First-principles data

[DFT (PBEsol)] AgYSe2 [P-3m1, no. 164]: cell volume per atom = 22.9 Å³ per atom
[DFT (PBEsol)] GaMnV [I4mm, no. 107], -0.75% uniaxial strain parallel to [001]: lowest Γ-point phonon frequency excluding acoustic modes (imaginary reported as negative) = 186.6 cm^-1
[r2SCAN meta-GGA] L12 Mn3Ge [Pm-3m]: average DOS within approximately ±0.2 eV of the Fermi level = 0.610 states/eV per atom, avg. Fermi velocity v_F = 2.892 10⁵ m/s, spin polarization around the Fermi energy = -42.54 %, largest local magnetic moment (spin contribution) = 3.245 μB [measured: ordered moment = 0.87 μB (powder, for Mn, saturation magnetisation per Mn)]
[HSE12s] 1T-vanadium(IV) telluride [P-3m1, no. 164], (0001)-plane biaxial strain: -1.5%: magnetic moment = 0.55 μB per atom